Relaxed structures from a DFT study of Co on Nb's site in LiNbO3 (R3c)

They can include metastable forms and reference structures, such as a clean host or a free molecule. Learned potentials proposed many of the starting structures, and made any amorphous part.

A periodic cell (CoLi16Nb15O48, charge -1, atomic moments summing to 1 μB), relaxed in r2SCAN with forces of up to 0.15 eV/Å left:
80
Lattice="-5.1376 -8.8986 0 -10.2753 0 0 -5.1376 -2.9662 -9.2559" pbc="T T T"
Li -5.136 -2.959 -9.131
Nb -18.013 -10.392 -8.537
Nb -12.814 -10.403 -8.537
Nb -15.402 -5.892 -8.535
Nb -10.273 -5.932 -8.536
O -14.511 -10.571 -7.673
O -17.3 -8.845 -7.671
O -12.161 -8.833 -7.688
O -14.423 -7.288 -7.671
O -9.31 -7.311 -7.654
O -11.955 -6.087 -7.661
O -6.826 -6.123 -7.702
O -9.566 -4.408 -7.653
O -11.842 -2.85 -7.692
O -9.347 -10.644 -7.557
O -6.642 -2.767 -7.551
O -14.839 -4.376 -7.543
Li -15.411 -8.902 -6.954
Li -10.284 -9.009 -6.9
Li -12.925 -4.392 -6.909
Li -7.594 -4.414 -6.905
Co -5.131 -2.958 -6.323
Nb -12.85 -7.419 -6.248
Nb -7.697 -7.415 -6.248
Nb -10.278 -2.958 -6.245
O -10.869 -10.406 -5.365
O -16.115 -10.318 -5.368
O -13.832 -8.797 -5.367
O -16.293 -7.578 -5.361
O -11.175 -7.625 -5.373
O -8.362 -5.861 -5.382
O -11.302 -4.312 -5.383
O -13.858 -3.176 -5.371
O -8.662 -8.763 -5.337
O -13.539 -5.908 -5.342
O -6.113 -4.204 -5.348
O -8.636 -3.12 -5.326
Li -5.136 -5.862 -4.689
Li -7.653 -1.518 -4.689
Li -2.623 -1.507 -4.692
Li -10.269 -5.931 -4.587
Nb -10.299 -8.987 -3.986
Nb -12.905 -4.39 -3.981
Nb -7.605 -4.425 -3.99
Nb -15.412 -8.896 -3.922
O -11.98 -9.094 -3.063
O -9.637 -7.41 -3.067
O -11.874 -5.754 -3.066
O -6.692 -5.83 -3.057
O -9.329 -4.658 -3.07
O -12.161 -2.883 -3.066
O -6.812 -9.061 -3.034
O -14.712 -7.374 -3.027
O -4.25 -4.633 -3.017
O -7.031 -2.909 -2.999
O -9.308 -1.368 -3.027
O -4.145 -1.374 -3.019
Li -12.808 -7.377 -2.326
Li -7.759 -7.409 -2.333
Li -10.251 -3.02 -2.336
Li -5.14 -2.969 -2.3
Nb -10.269 -5.923 -1.66
Nb -5.157 -5.938 -1.613
Nb -7.704 -1.462 -1.614
Nb -2.555 -1.493 -1.615
O -8.372 -8.868 -0.692
O -13.552 -8.842 -0.705
O -11.295 -7.27 -0.75
O -6.121 -7.315 -0.71
O -13.774 -6.114 -0.685
O -8.61 -6.147 -0.729
O -10.929 -4.384 -0.74
O -5.833 -4.399 -0.724
O -3.554 -2.851 -0.726
O -8.695 -2.813 -0.689
O -11.165 -1.641 -0.703
O -6.036 -1.649 -0.717
Li -10.283 -8.856 -0.011
Li -12.809 -4.461 -0.005
Li -7.735 -4.465 -0.009

A periodic cell (CoLi16Nb15O48, charge -1, atomic moments summing to 2.9 μB), relaxed in r2SCAN with forces of up to 0.13 eV/Å left:
80
Lattice="-5.1376 -8.8986 0 -10.2753 0 0 -5.1376 -2.9662 -9.2559" pbc="T T T"
Li -17.942 -7.414 -9.251
Li -12.861 -7.428 -9.254
Li -5.108 -2.937 -9.12
Nb -17.994 -10.369 -8.556
Nb -12.805 -10.404 -8.525
Nb -15.396 -5.879 -8.522
Nb -10.274 -5.931 -8.537
O -14.51 -10.56 -7.67
O -9.351 -10.551 -7.703
O -17.277 -8.821 -7.684
O -12.158 -8.827 -7.686
O -14.42 -7.281 -7.667
O -9.301 -7.31 -7.662
O -11.95 -6.087 -7.656
O -6.812 -6.104 -7.676
O -9.567 -4.405 -7.657
O -11.838 -2.844 -7.692
O -14.801 -4.361 -7.551
O -6.663 -2.776 -7.545
Li -15.409 -8.892 -6.95
Li -10.28 -9.004 -6.919
Li -12.912 -4.375 -6.901
Li -7.629 -4.421 -6.89
Nb -10.284 -2.954 -6.255
Co -5.171 -3.017 -6.251
Nb -12.849 -7.418 -6.242
Nb -7.704 -7.419 -6.247
O -10.862 -10.422 -5.379
O -16.116 -10.32 -5.363
O -13.837 -8.796 -5.367
O -8.671 -8.789 -5.352
O -16.306 -7.585 -5.352
O -11.174 -7.635 -5.37
O -8.405 -5.892 -5.366
O -11.318 -4.304 -5.388
O -13.863 -3.155 -5.358
O -13.543 -5.908 -5.339
O -6.172 -4.325 -5.347
O -8.633 -3.137 -5.339
Li -5.147 -5.902 -4.658
Li -7.655 -1.521 -4.709
Li -2.622 -1.514 -4.674
Li -10.292 -5.929 -4.588
Nb -10.267 -8.961 -3.963
Nb -7.647 -4.452 -3.962
Nb -12.901 -4.398 -3.972
Nb -15.414 -8.904 -3.921
O -11.964 -9.112 -3.087
O -9.619 -7.396 -3.066
O -11.88 -5.758 -3.073
O -9.375 -4.654 -3.074
O -12.164 -2.889 -3.052
O -6.812 -9.064 -3.03
O -14.72 -7.372 -3.037
O -6.725 -5.837 -3.024
O -4.276 -4.626 -3.048
O -7.025 -2.92 -3.026
O -9.308 -1.375 -3.029
O -4.144 -1.363 -2.994
Li -12.806 -7.39 -2.341
Li -7.745 -7.416 -2.308
Li -10.262 -3.008 -2.324
Li -5.139 -2.969 -2.3
Nb -10.266 -5.908 -1.637
Nb -5.141 -5.936 -1.611
Nb -7.701 -1.47 -1.621
Nb -2.547 -1.49 -1.599
O -11.271 -7.284 -0.785
O -8.368 -8.857 -0.693
O -13.523 -8.838 -0.74
O -6.112 -7.304 -0.702
O -13.734 -6.089 -0.742
O -8.608 -6.129 -0.728
O -10.936 -4.372 -0.73
O -5.824 -4.396 -0.724
O -8.69 -2.82 -0.693
O -3.542 -2.849 -0.716
O -6.03 -1.659 -0.725
O -11.151 -1.627 -0.694
Li -10.281 -8.863 -0.009

A periodic cell (CoLi16Nb15O48, charge -1, atomic moments summing to 4.8 μB), relaxed in r2SCAN with forces of up to 0.13 eV/Å left:
80
Lattice="-5.1376 -8.8986 0 -10.2753 0 0 -5.1376 -2.9662 -9.2559" pbc="T T T"
Li -17.955 -7.415 -9.251
Li -12.858 -7.436 -9.25
Li -5.129 -2.955 -9.079
Nb -18.022 -10.39 -8.53
Nb -12.818 -10.413 -8.528
Nb -15.399 -5.892 -8.531
Nb -10.274 -5.931 -8.544
O -14.53 -10.558 -7.679
O -17.292 -8.838 -7.673
O -12.155 -8.835 -7.677
O -14.424 -7.302 -7.673
O -9.302 -7.306 -7.666
O -11.953 -6.094 -7.669
O -6.823 -6.112 -7.677
O -9.572 -4.405 -7.662
O -11.846 -2.854 -7.679
O -9.364 -10.575 -7.644
O -14.754 -4.396 -7.64
O -6.71 -2.819 -7.636
Li -15.413 -8.899 -6.955
Li -10.281 -8.99 -6.92
Li -12.905 -4.395 -6.911
Li -7.626 -4.418 -6.912
Nb -12.849 -7.421 -6.254
Nb -7.701 -7.415 -6.255
Nb -10.277 -2.958 -6.253
Co -5.141 -2.967 -6.138
O -10.921 -10.36 -5.357
O -16.107 -10.324 -5.36
O -13.836 -8.787 -5.362
O -8.686 -8.778 -5.358
O -16.306 -7.588 -5.354
O -11.177 -7.609 -5.362
O -13.535 -5.891 -5.357
O -8.382 -5.873 -5.37
O -11.283 -4.317 -5.373
O -6.125 -4.286 -5.355
O -13.786 -3.163 -5.356
O -8.611 -3.132 -5.352
Li -5.131 -5.902 -4.66
Li -7.681 -1.496 -4.662
Li -2.599 -1.495 -4.66
Li -10.273 -5.924 -4.593
Nb -12.867 -4.43 -3.95
Nb -15.412 -8.898 -3.924
Nb -10.276 -8.924 -3.949
Nb -7.676 -4.443 -3.95
O -11.958 -9.086 -3.054
O -9.6 -7.372 -3.065
O -11.857 -5.794 -3.068
O -9.37 -4.632 -3.073
O -12.163 -2.901 -3.052
O -6.814 -9.065 -3.04
O -14.718 -7.369 -3.037
O -6.713 -5.822 -3.046
O -4.255 -4.63 -3.046
O -7.02 -2.908 -3.034
O -9.298 -1.37 -3.038
O -4.148 -1.372 -3.04
Li -12.816 -7.396 -2.3
Li -7.731 -7.407 -2.305
Li -10.27 -2.997 -2.317
Li -5.137 -2.968 -2.309
Nb -10.275 -5.928 -1.612
Nb -5.143 -5.94 -1.61
Nb -7.71 -1.475 -1.613
Nb -2.562 -1.482 -1.611
O -11.274 -7.293 -0.756
O -10.957 -4.386 -0.752
O -13.538 -8.846 -0.722
O -8.397 -8.844 -0.729
O -6.119 -7.304 -0.72
O -13.742 -6.103 -0.723
O -8.6 -6.114 -0.748
O -5.824 -4.397 -0.73
O -8.693 -2.843 -0.724
O -3.557 -2.846 -0.73
O -6.035 -1.657 -0.726
O -11.174 -1.649 -0.717
Li -10.29 -8.869 -0.003

A periodic cell (CoLi16Nb15O48, charge +1, atomic moments summing to 2.7 μB), relaxed in r2SCAN with forces of up to 0.19 eV/Å left:
80
Lattice="-5.1376 -8.8986 0 -10.2753 0 0 -5.1376 -2.9662 -9.2559" pbc="T T T"
Li -15.408 -11.859 -9.247
Li -12.845 -7.407 -9.247
Li -7.711 -7.418 -9.246
Li -5.137 -2.961 -9.172
Nb -10.273 -5.928 -8.558
Nb -18.03 -10.398 -8.521
Nb -12.801 -10.416 -8.521
Nb -15.4 -5.881 -8.527
O -14.507 -10.579 -7.668
O -12.146 -8.86 -7.657
O -17.317 -8.848 -7.663
O -14.415 -7.276 -7.665
O -9.281 -7.287 -7.671
O -11.947 -6.123 -7.674
O -6.806 -6.103 -7.662
O -9.598 -4.393 -7.669
O -11.869 -2.847 -7.66
O -9.397 -10.634 -7.587
O -14.79 -4.352 -7.573
O -6.65 -2.825 -7.575
Li -15.412 -8.901 -6.953
Li -10.253 -8.922 -6.953
Li -12.874 -4.448 -6.935
Li -7.687 -4.428 -6.939
Nb -12.858 -7.429 -6.252
Nb -7.689 -7.417 -6.256
Co -5.139 -2.975 -6.276
Nb -10.279 -2.946 -6.252
O -10.906 -10.509 -5.417
O -16.102 -10.32 -5.364
O -13.841 -8.786 -5.366
O -8.719 -8.767 -5.367
O -11.169 -7.661 -5.362
O -16.304 -7.593 -5.359
O -13.509 -5.872 -5.363
O -8.336 -5.84 -5.368
O -11.326 -4.3 -5.372
O -6.011 -4.215 -5.42
O -8.604 -3.161 -5.359
O -13.906 -3.114 -5.417
Li -15.381 -5.92 -4.651
Li -7.733 -10.362 -4.649
Li -10.276 -5.92 -4.644
Li -7.725 -1.51 -4.637
Nb -15.412 -8.895 -3.916
Nb -10.234 -8.854 -3.916
Nb -12.829 -4.489 -3.919
Nb -7.752 -4.439 -3.913
O -11.94 -9.107 -3.093
O -6.705 -5.796 -3.083
O -4.258 -4.63 -3.08
O -12.183 -2.905 -3.087
O -7.015 -2.902 -3.072
O -4.144 -1.372 -3.074
O -6.818 -9.074 -3.046
O -14.722 -7.359 -3.042
O -9.584 -7.355 -3.013
O -11.854 -5.812 -3.02
O -9.387 -4.625 -3.019
O -9.289 -1.367 -3.044
Li -12.842 -7.431 -2.295
Li -7.685 -7.41 -2.29
Li -10.288 -2.954 -2.3
Li -5.135 -2.967 -2.347
Nb -5.148 -5.929 -1.618
Nb -7.699 -1.47 -1.621
Nb -2.567 -1.491 -1.619
Nb -10.279 -5.928 -1.53
O -8.366 -8.854 -0.705
O -13.526 -8.834 -0.729
O -11.276 -7.298 -0.706
O -6.141 -7.293 -0.728
O -13.769 -6.124 -0.695
O -8.602 -6.11 -0.688
O -10.966 -4.385 -0.7
O -5.826 -4.391 -0.746
O -8.701 -2.813 -0.702
O -3.561 -2.849 -0.746
O -11.17 -1.663 -0.72
O -6.032 -1.656 -0.736

A periodic cell (CoLi16Nb15O48, charge +1, atomic moments summing to 4.6 μB), relaxed in r2SCAN with forces of up to 0.21 eV/Å left:
80
Lattice="-5.1376 -8.8986 0 -10.2753 0 0 -5.1376 -2.9662 -9.2559" pbc="T T T"
Li -7.711 -7.405 -9.252
Li -10.243 -11.828 -9.189
Li -12.843 -7.401 -9.236
Nb -17.988 -10.366 -8.561
Nb -10.28 -5.93 -8.559
Nb -12.796 -10.411 -8.514
Nb -15.401 -5.874 -8.521
O -14.496 -10.578 -7.657
O -9.377 -10.525 -7.733
O -17.28 -8.816 -7.678
O -14.415 -7.263 -7.657
O -9.273 -7.278 -7.675
O -11.951 -6.121 -7.669
O -9.613 -4.391 -7.668
O -11.868 -2.837 -7.666
O -12.146 -8.857 -7.649
O -6.805 -6.079 -7.645
O -14.798 -4.327 -7.572
O -6.654 -2.839 -7.551
Li -15.398 -8.893 -6.951
Li -10.242 -8.907 -6.996
Li -7.756 -4.426 -6.967
Li -12.863 -4.448 -6.938
Co -5.11 -2.906 -6.356
Nb -7.685 -7.432 -6.261
Nb -12.853 -7.428 -6.242
Nb -10.292 -2.946 -6.248
O -10.884 -10.489 -5.444
O -16.115 -10.32 -5.359
O -13.84 -8.789 -5.365
O -8.717 -8.782 -5.376
O -16.306 -7.601 -5.352
O -11.165 -7.644 -5.356
O -13.511 -5.875 -5.355
O -8.339 -5.851 -5.367
O -11.352 -4.297 -5.373
O -13.946 -3.122 -5.427
O -6.05 -4.342 -5.293
O -8.626 -3.181 -5.349
Li -10.288 -5.913 -4.656
Li -7.733 -10.362 -4.597
Li -15.375 -5.963 -4.622
Li -7.738 -1.524 -4.622
Nb -15.414 -8.906 -3.915
Nb -10.225 -8.857 -3.918
Nb -12.829 -4.502 -3.908
Nb -7.768 -4.48 -3.889
O -11.937 -9.132 -3.116
O -4.282 -4.628 -3.097
O -12.19 -2.911 -3.075
O -7.02 -2.935 -3.073
O -4.136 -1.367 -3.064
O -6.816 -9.082 -3.038
O -14.731 -7.363 -3.043
O -9.582 -7.363 -3.006
O -11.866 -5.819 -3.017
O -6.746 -5.824 -3.019
O -9.438 -4.644 -3.025
O -9.283 -1.379 -3.049
Li -12.838 -7.444 -2.306
Li -7.687 -7.431 -2.26
Li -10.296 -2.954 -2.305
Li -5.133 -2.964 -2.346
Nb -5.142 -5.93 -1.611
Nb -7.694 -1.478 -1.625
Nb -2.565 -1.49 -1.607
Nb -10.259 -5.909 -1.537
O -13.497 -8.828 -0.762
O -8.361 -8.849 -0.695
O -11.255 -7.301 -0.739
O -6.129 -7.295 -0.708
O -13.738 -6.096 -0.743
O -8.597 -6.108 -0.672
O -10.959 -4.376 -0.688
O -5.824 -4.392 -0.736
O -8.699 -2.808 -0.692
O -3.557 -2.848 -0.738
O -11.164 -1.655 -0.715
O -6.024 -1.662 -0.744
Li -10.267 -8.895 0.001

A periodic cell (CoLi16Nb15O48, charge +3, atomic moments summing to 1 μB), relaxed in r2SCAN with forces of up to 0.17 eV/Å left:
80
Lattice="-5.1376 -8.8986 0 -10.2753 0 0 -5.1376 -2.9662 -9.2559" pbc="T T T"
Li -15.42 -11.842 -9.208
Li -12.74 -7.45 -9.215
Nb -15.202 -5.921 -8.692
Nb -12.838 -10.372 -8.551
Nb -10.248 -5.894 -8.579
Nb -18.051 -10.362 -8.502
O -14.532 -4.308 -7.854
O -9.125 -7.179 -7.662
O -9.647 -4.355 -7.66
O -6.651 -2.846 -7.705
O -14.508 -10.56 -7.634
O -9.444 -10.586 -7.629
O -12.136 -8.869 -7.636
O -17.347 -8.789 -7.638
O -14.388 -7.285 -7.642
O -11.87 -6.187 -7.642
O -11.885 -2.808 -7.633
O -6.441 -5.601 -7.134
Li -15.434 -8.877 -6.951
Li -10.243 -8.839 -7.026
Li -12.724 -4.527 -7.028
Li -7.841 -4.257 -6.92
Co -5.129 -3.167 -6.768
Nb -12.87 -7.463 -6.225
Nb -7.713 -7.433 -6.169
Nb -10.322 -2.901 -6.241
O -6.014 -4.711 -6.029
O -11.145 -7.742 -5.36
O -13.472 -5.86 -5.37
O -11.401 -4.253 -5.37
O -8.618 -3.203 -5.357
O -16.118 -10.303 -5.329
O -13.832 -8.808 -5.332
O -8.711 -8.78 -5.298
O -16.301 -7.608 -5.333
O -8.44 -5.888 -5.296
O -3.939 -2.908 -5.344
O -5.235 -2.356 -5.124
Li -10.375 -5.931 -5.011
Li -15.376 -5.947 -4.652
Li -2.564 -1.465 -4.553
Li -7.869 -1.558 -4.533
Nb -15.43 -8.871 -3.89
Nb -12.841 -4.53 -3.876
Nb -7.898 -4.471 -3.859
Nb -10.184 -8.778 -3.837
O -11.932 -9.139 -3.119
O -6.744 -5.77 -3.091
O -4.301 -4.648 -3.107
O -12.251 -2.897 -3.106
O -7.083 -2.93 -3.09
O -6.815 -9.081 -3.008
O -14.725 -7.339 -3.043
O -9.29 -1.353 -3.02
O -4.141 -1.309 -2.98
O -9.579 -7.317 -2.921
O -11.893 -5.815 -2.934
O -9.48 -4.557 -2.91
Li -5.165 -2.977 -2.479
Li -10.385 -2.852 -2.428
Li -12.889 -7.424 -2.258
Li -7.66 -7.399 -2.271
Nb -7.638 -1.42 -1.675
Nb -5.174 -5.904 -1.64
Nb -2.595 -1.478 -1.583
Nb -10.324 -5.896 -1.471
O -13.483 -8.831 -0.756
O -6.198 -7.264 -0.781
O -8.391 -8.852 -0.677
O -11.28 -7.289 -0.664
O -13.795 -6.153 -0.7
O -5.798 -4.378 -0.725
O -8.614 -2.876 -0.705
O -3.534 -2.873 -0.72
O -11.156 -1.735 -0.741
O -6.016 -1.649 -0.736
O -8.634 -6.068 -0.647
O -11.057 -4.392 -0.525
Li -15.435 -8.89 -0.16
Li -2.693 -4.53 -0.051

A periodic cell (CoLi16Nb15O48, charge +3, atomic moments summing to 4.4 μB), relaxed in r2SCAN with forces of up to 0.28 eV/Å left:
80
Lattice="-5.1376 -8.8986 0 -10.2753 0 0 -5.1376 -2.9662 -9.2559" pbc="T T T"
Li -12.824 -7.37 -9.242
Li -7.751 -7.412 -9.239
Li -10.257 -3 -9.236
Nb -10.276 -5.931 -8.564
Nb -17.992 -10.388 -8.547
Nb -12.829 -10.38 -8.545
Nb -15.415 -5.905 -8.539
O -14.501 -10.587 -7.654
O -17.32 -8.846 -7.656
O -9.258 -7.266 -7.667
O -11.943 -6.156 -7.672
O -9.635 -4.384 -7.665
O -9.429 -10.628 -7.617
O -12.135 -8.878 -7.632
O -14.419 -7.265 -7.65
O -6.798 -6.073 -7.63
O -14.772 -4.315 -7.603
O -11.903 -2.846 -7.625
O -6.635 -2.844 -7.578
Li -10.229 -8.849 -6.987
Li -12.818 -4.512 -6.979
Li -7.781 -4.434 -6.975
Li -15.413 -8.9 -6.919
Co -5.129 -2.952 -6.495
Nb -12.863 -7.431 -6.245
Nb -7.683 -7.417 -6.246
Nb -10.284 -2.944 -6.239
O -10.914 -10.578 -5.455
O -13.97 -3.067 -5.453
O -16.102 -10.323 -5.358
O -13.844 -8.786 -5.363
O -8.743 -8.769 -5.368
O -16.307 -7.6 -5.353
O -13.495 -5.86 -5.353
O -8.32 -5.83 -5.355
O -11.348 -4.3 -5.357
O -5.907 -4.196 -5.442
O -8.598 -3.185 -5.358
O -11.168 -7.673 -5.346
Li -10.277 -5.929 -4.716
Li -7.706 -10.318 -4.597
Li -15.352 -5.973 -4.595
Li -7.766 -1.514 -4.595
Nb -15.411 -8.899 -3.907
Nb -10.221 -8.803 -3.88
Nb -12.781 -4.531 -3.878
Nb -7.812 -4.455 -3.877
O -11.926 -9.117 -3.099
O -6.706 -5.783 -3.087
O -4.253 -4.616 -3.11
O -12.185 -2.917 -3.081
O -7.006 -2.916 -3.102
O -4.153 -1.378 -3.101
O -6.822 -9.086 -3.045
O -14.729 -7.354 -3.041
O -9.557 -7.327 -2.965
O -11.842 -5.854 -2.966
O -9.429 -4.615 -2.969
O -9.279 -1.367 -3.043
Li -5.135 -2.969 -2.355
Li -12.869 -7.473 -2.306
Li -7.643 -7.417 -2.307
Li -10.302 -2.914 -2.301
Nb -5.15 -5.916 -1.624
Nb -7.69 -1.476 -1.622
Nb -2.577 -1.495 -1.621
Nb -10.278 -5.925 -1.494
O -8.362 -8.859 -0.686
O -13.503 -8.83 -0.745
O -11.262 -7.312 -0.662
O -6.15 -7.28 -0.736
O -13.776 -6.125 -0.683
O -10.979 -4.387 -0.655
O -5.826 -4.387 -0.748
O -3.569 -2.85 -0.748
O -8.703 -2.808 -0.691
O -11.179 -1.676 -0.724
O -6.031 -1.661 -0.737
O -8.598 -6.096 -0.643
Li -15.407 -8.89 -0.054

A periodic cell (CoLi16Nb15O48, charge +6), relaxed in r2SCAN with forces of up to 0.30 eV/Å left:
80
Lattice="-5.1376 -8.8986 0 -10.2753 0 0 -5.1376 -2.9662 -9.2559" pbc="T T T"
Li -12.694 -7.394 -9.2
Li -10.284 -2.977 -9.17
Nb -15.183 -5.993 -8.821
Nb -12.916 -10.273 -8.62
Nb -10.248 -5.906 -8.574
Nb -18.067 -10.368 -8.497
O -14.465 -4.247 -7.843
O -9.527 -10.608 -7.701
O -6.652 -2.926 -7.691
O -14.504 -10.574 -7.622
O -12.143 -8.922 -7.56
O -17.368 -8.786 -7.626
O -14.402 -7.254 -7.625
O -9.126 -7.165 -7.625
O -11.878 -6.234 -7.635
O -9.712 -4.35 -7.644
O -11.92 -2.788 -7.583
Li -10.255 -8.837 -7.056
O -6.342 -5.615 -7.107
Li -12.659 -4.553 -7.005
Li -15.442 -8.872 -6.909
Li -7.967 -4.33 -6.892
Co -5.173 -3.227 -6.893
Nb -12.873 -7.445 -6.188
Nb -10.334 -2.895 -6.216
Nb -7.735 -7.504 -6.136
O -5.978 -4.737 -6.12
O -13.513 -5.822 -5.366
O -8.598 -3.211 -5.37
O -4.031 -2.95 -5.432
O -16.124 -10.3 -5.306
O -13.853 -8.796 -5.327
O -8.751 -8.834 -5.284
O -11.156 -7.708 -5.315
O -16.319 -7.61 -5.308
O -8.374 -5.859 -5.328
O -11.412 -4.253 -5.344
O -5.237 -2.343 -5.277
Li -10.337 -5.908 -5.158
Li -15.37 -6 -4.553
Li -7.873 -1.548 -4.573
Li -2.53 -1.442 -4.476
Nb -15.415 -8.879 -3.876
Nb -10.172 -8.73 -3.799
Nb -12.803 -4.559 -3.836
Nb -7.918 -4.47 -3.836
O -11.929 -9.103 -3.111
O -6.738 -5.756 -3.091
O -4.289 -4.637 -3.114
O -12.269 -2.906 -3.074
O -7.031 -2.91 -3.146
O -6.801 -9.112 -2.979
O -14.744 -7.339 -3.019
O -9.269 -1.359 -3.008
O -4.16 -1.313 -2.998
O -9.517 -7.296 -2.871
O -11.885 -5.857 -2.894
O -9.488 -4.551 -2.887
Li -10.383 -2.845 -2.531
Li -5.147 -2.984 -2.422
Li -12.933 -7.422 -2.255
Li -7.589 -7.411 -2.335
Nb -7.581 -1.389 -1.714
Nb -5.171 -5.878 -1.637
Nb -2.612 -1.474 -1.56
Nb -10.341 -5.944 -1.502
O -6.224 -7.238 -0.771
O -13.457 -8.836 -0.749
O -13.807 -6.158 -0.687
O -5.799 -4.354 -0.728
O -8.579 -2.871 -0.701
O -3.526 -2.876 -0.694
O -11.162 -1.691 -0.653
O -6 -1.654 -0.74
O -8.397 -8.854 -0.645
O -11.27 -7.278 -0.617
O -8.639 -6.01 -0.594
O -11.053 -4.38 -0.545
Li -15.395 -8.812 -0.399
Li -2.705 -4.538 -0.025

A periodic cell (CoLi16Nb15O48, charge +5, atomic moments summing to 2.7 μB), relaxed in r2SCAN with forces of up to 0.28 eV/Å left:
80
Lattice="-5.1376 -8.8986 0 -10.2753 0 0 -5.1376 -2.9662 -9.2559" pbc="T T T"
Li -12.686 -7.439 -9.189
Li -10.277 -2.973 -9.176
Nb -15.124 -5.942 -8.825
Nb -12.882 -10.316 -8.574
Nb -10.254 -5.9 -8.582
Nb -18.06 -10.375 -8.507
O -14.508 -4.271 -7.913
O -9.511 -10.613 -7.684
O -6.685 -2.936 -7.732
O -14.503 -10.568 -7.613
O -12.14 -8.901 -7.582
O -17.375 -8.804 -7.617
O -14.396 -7.24 -7.63
O -9.12 -7.157 -7.631
O -11.873 -6.212 -7.633
O -9.701 -4.348 -7.648
O -11.925 -2.803 -7.593
Li -10.251 -8.814 -7.068
O -6.372 -5.606 -7.096
Li -12.711 -4.546 -7.016
Li -15.441 -8.855 -6.927
Li -7.959 -4.282 -6.911
Co -5.182 -3.211 -6.904
Nb -12.873 -7.442 -6.198
Nb -10.347 -2.894 -6.221
Nb -7.741 -7.492 -6.133
O -5.963 -4.738 -6.132
O -13.493 -5.83 -5.355
O -8.625 -3.225 -5.357
O -4.084 -2.923 -5.359
O -16.132 -10.298 -5.309
O -13.849 -8.792 -5.331
O -8.753 -8.837 -5.292
O -11.146 -7.707 -5.327
O -16.316 -7.603 -5.324
O -8.384 -5.872 -5.305
O -11.416 -4.254 -5.346
Li -10.34 -5.904 -5.155
O -5.247 -2.324 -5.25
Li -7.902 -1.554 -4.566
Li -15.361 -6.003 -4.548
Li -2.529 -1.431 -4.46
Nb -15.422 -8.873 -3.883
Nb -10.165 -8.707 -3.798
Nb -12.788 -4.583 -3.819
Nb -7.925 -4.469 -3.814
O -7.031 -2.908 -3.161
O -11.93 -9.094 -3.122
O -6.736 -5.753 -3.086
O -4.28 -4.636 -3.116
O -12.269 -2.91 -3.1
O -6.807 -9.09 -2.989
O -14.736 -7.336 -3.03
O -9.276 -1.351 -3.018
O -4.164 -1.299 -2.997
O -9.515 -7.279 -2.866
O -11.866 -5.875 -2.879
O -9.498 -4.544 -2.867
Li -10.402 -2.831 -2.512
Li -5.146 -2.986 -2.415
Li -7.6 -7.399 -2.29
Li -12.922 -7.433 -2.249
Nb -7.588 -1.396 -1.72
Nb -5.169 -5.894 -1.632
Nb -2.609 -1.479 -1.574
Nb -10.325 -5.919 -1.444
O -13.457 -8.836 -0.778
O -6.2 -7.248 -0.768
O -8.39 -8.861 -0.65
O -13.796 -6.153 -0.689
O -5.789 -4.366 -0.722
O -8.549 -2.916 -0.747
O -3.53 -2.873 -0.702
O -11.151 -1.737 -0.743
O -6.004 -1.652 -0.743
O -11.265 -7.289 -0.607
O -8.621 -6.048 -0.596
O -11.053 -4.393 -0.505
Li -15.409 -8.864 -0.344
Li -2.7 -4.53 -0.021

A periodic cell (CoLi16Nb15O48, charge +5, atomic moments summing to 4.6 μB), relaxed in r2SCAN with forces of up to 0.33 eV/Å left:
80
Lattice="-5.1376 -8.8986 0 -10.2753 0 0 -5.1376 -2.9662 -9.2559" pbc="T T T"
Li -12.702 -7.44 -9.184
Li -10.267 -2.98 -9.19
Nb -15.133 -5.926 -8.811
Nb -17.956 -10.318 -8.551
Nb -12.906 -10.302 -8.581
Nb -10.259 -5.896 -8.571
O -14.555 -4.243 -7.915
O -9.431 -10.446 -7.69
O -14.511 -10.563 -7.614
O -12.159 -8.878 -7.602
O -17.315 -8.763 -7.636
O -14.411 -7.233 -7.628
O -9.112 -7.159 -7.639
O -11.878 -6.195 -7.62
O -9.69 -4.346 -7.649
O -6.679 -2.867 -7.582
O -11.913 -2.789 -7.61
Li -10.268 -8.751 -7.074
O -6.378 -5.687 -7.049
Li -12.735 -4.523 -7.018
Li -15.427 -8.848 -6.904
Li -7.958 -4.27 -6.891
Co -5.086 -3.014 -6.931
Nb -12.891 -7.445 -6.194
Nb -10.349 -2.911 -6.214
Nb -7.753 -7.495 -6.128
O -6.006 -4.871 -6.059
O -11.436 -4.256 -5.362
O -8.632 -3.236 -5.351
O -3.915 -2.962 -5.367
O -16.135 -10.311 -5.305
O -8.769 -8.852 -5.306
O -13.86 -8.804 -5.329
O -11.158 -7.71 -5.338
O -16.336 -7.629 -5.299
O -13.525 -5.857 -5.344
O -8.41 -5.894 -5.296
Li -10.365 -5.905 -5.158
O -5.179 -2.432 -5.218
Li -7.899 -1.569 -4.57
Li -15.385 -6.034 -4.51
Li -2.562 -1.472 -4.512
Nb -15.436 -8.889 -3.879
Nb -10.18 -8.723 -3.818
Nb -12.846 -4.561 -3.849
Nb -7.9 -4.483 -3.827
O -11.939 -9.102 -3.131
O -4.31 -4.656 -3.092
O -12.287 -2.908 -3.101
O -7.048 -2.92 -3.144
O -6.819 -9.103 -2.981
O -14.754 -7.355 -3.016
O -6.747 -5.775 -3.049
O -9.285 -1.36 -2.999
O -4.176 -1.297 -2.986
O -9.525 -7.292 -2.891
O -11.878 -5.838 -2.909
O -9.486 -4.541 -2.884
Li -10.415 -2.847 -2.518
Li -5.157 -2.991 -2.426
Li -12.919 -7.419 -2.285
Li -7.619 -7.418 -2.274
Nb -7.583 -1.381 -1.728
Nb -5.167 -5.909 -1.607
Nb -2.627 -1.484 -1.579
Nb -10.325 -5.89 -1.501
O -13.442 -8.828 -0.767
O -6.174 -7.28 -0.719
O -13.756 -6.135 -0.723
O -5.798 -4.388 -0.691
O -8.555 -2.9 -0.736
O -3.549 -2.878 -0.711
O -11.178 -1.747 -0.721
O -6.004 -1.664 -0.743
O -8.38 -8.858 -0.639
O -11.241 -7.292 -0.65
O -8.622 -6.05 -0.621
O -11.032 -4.384 -0.536
Li -15.384 -8.91 -0.443
Li -2.688 -4.5 -0.042
